Calculated properties

r2SCAN predicts that TiTaGeSi₃ (C222) (-1.5% (010) biaxial strain) has a longest Ti–neighbour distance in the first coordination sphere of 3.242 Å and a strain perpendicular to the (010) plane of 0.532 %.

PET-OMAD-S (machine-learned potential) predicts that SnGe₁₁ (P3m1) has a cell volume per atom of 23.7 Å³/atom.

MACE-MPA-0 (machine-learned potential) predicts that YSc₂In₂N₅ (R3̄m) has an incompressibility of 158 GPa.

PBE+U predicts that ScBi2FeO6 (R3) (+1% biaxial strain in the (0001) plane, other dimensions held) has a net magnetic moment μ of 0.50 μ_B/atom.

r2SCAN predicts that ordered Hf₀.₂₅Zr₀.₅Ti₀.₂₅O₂ (P2/m) (+2% (001) biaxial strain, out-of-plane dimension fixed) has a calculated bandgap of 2.58 eV.

PBEsol predicts that LaAg₂ (P6/mmm) has a length of lattice vector a of 4.776 Å, a c-axis length of 3.555 Å, a density ρ of 8.387 g/cm3 and a mean NN distance of 2.932 Å.

PET-OMat-S (machine-learned potential) predicts that FePt (R-3m) has an E − E(CsCl-type) of -69.77 meV/atom.

r2SCAN predicts that BaGa₂H₂ (P3̄m1) has a cell volume per atom of 17.5 Å³/atom. In experiments on it, the volume is 17.40 Å³/atom (diffraction).

GFN1-xTB (tight binding) gives ordered W₀.₅Mo₀.₅S₂ (P6̄m2) (-2% (0001) biaxial strain) (remark: doubtful: it relaxed to a cell whose proportions differ from the given one's by over 8%) a strain energy of 9.621 meV/atom and a direction-averaged in-plane stress σip (positive for tension) of -4.604 GPa.

PBE+D3(BJ) gives TiSiS2 (Pmm2) (+1% uniaxial strain along [100]) a length of lattice vector a of 3.294 Å, a b of 3.313 Å, a c-axis length of 6.053 Å, a density ρ of 3.522 g/cm3, a mean NN distance of 2.448 Å and a minimum first-shell distance around Ti of 2.501 Å.

optB88-vdW predicts that NbMoIr3Co3 (Pm) (remark: doubtful: it includes the strain energy of another functional's geometry) has an enthalpy of formation of -0.32 eV atom⁻¹.

PBE gives HfWV₂O₈ (Cmmm) (AFM, alternating (010) planes) a net magnetic moment μ of 0.00 μ_B/atom.

revPBE predicts that hcp nickel (P6₃/mmc) (+3% (0001) biaxial strain, out-of-plane dimension fixed) has a calculated bandgap of 0.00 eV. In the lab, unstrained Ni (Fm-3m) shows a band gap of 0 eV (a metal, no gap).

LDA gives BaNi2As2 (C2/m) (+1% biaxial strain in the (001) plane) a calculated bandgap of 0.00 eV. Measurements on unstrained BaNi2As2 (C2/m) find a band gap of 0 eV (a metal, no gap).

MACE-MPA-0 (machine-learned potential) predicts that Fe2CoPd (Pmmm) has an incompressibility of 172 GPa.

MACE-MPA-0 (machine-learned potential) predicts that HfZrCN (P2/m) (uniaxial [001] strain of -1%) has a strain energy of 1.690 meV/atom and a uniaxial stress (tension positive) of -4.423 GPa.